Simulation summary

Within DFT (PBEsol), the (100) surface of ordered Ge0.5Si0.5O2 [Cmmm] (6.1-Å-thick slab) is found to have a calculated Eg^dir of 3.193 eV. Within DFT (PBE), a two-dimensional (2D) nanosheet of ordered Sn0.5Ge0.5Se0.5Te0.5 [Pmc2_1] (2-layer) is found to have a calculated Eg^dir of 0.955 eV. Within HSE06 hybrid DFT, the (100) surface of PbSi2C3 [Imm2] (8.2 Å film) (remark: doubtful: the step to a band edge, which was taken from another method's bands, may not hold here) is found to have a calculated Eg^dir of 0.680 eV. Within PBE0@PBE, the (110) surface of zinc-blende SiGe [F-43m] (3.9 Å film, hydrogen-capped) is found to have a calculated Eg^dir of 3.542 eV. Within DFT-LDA, a sheet of 1T-HfSe2 [P-3m1] (1 layer) is found to have a calculated Eg^dir of 1.411 eV. In experiments on bulk HfSe2 (1T, P-3m1), the smallest direct gap is 2.02 eV (reflectivity). A two-dimensional (2D) nanosheet of BN [P-6m2] (4-layer) was studied in PBE0@PBE, where its calculated Eg^dir equals 6.550 eV. In the lab, BN (hexagonal (layered), P63/mmc) shows a smallest direct gap of 6.42 eV (film, 300 K, photocurrent excitation spectroscopy). Within DFT-LDA, the (100) surface of ordered AlP0.2As0.8 [I-4m2] (6.0-Å-thick slab) is found to have a calculated Eg^dir of 0.466 eV. Within r2SCAN+rVV10, a two-dimensional (2D) nanosheet of GeSb2Te4 [R3m] (thickness 1 layer) is found to have a calculated Eg^dir of 0.663 eV. A (100) thin film of SnO2 (ca. 7 Å thick, outermost oxygen exchanged for sulfur) was studied in PBE0@PBE, where its calculated Eg^dir equals 1.786 eV. Ga2S3 [R-3c] was studied in HSE06@PBE, where its calculated Eg^dir equals 1.314 eV. Experimentally, Ga2S3 (monoclinic, Cc) has a band gap of 3.05 eV (single crystal, 300 K, thermoreflectance). The (010) surface of ordered Sc0.5Al0.5N [Cm] (5.1-Å-thick slab) was studied in DFT (PBEsol), where its calculated Eg^dir equals 1.804 eV. The (001) surface of rock-salt PbS [Fm-3m] (14.6 Å film) was studied in HSE06 hybrid DFT, where its calculated Eg^dir equals 1.131 eV. Experimentally, bulk PbS (rocksalt, Fm-3m) has a smallest direct gap of 0.41 eV (300 K).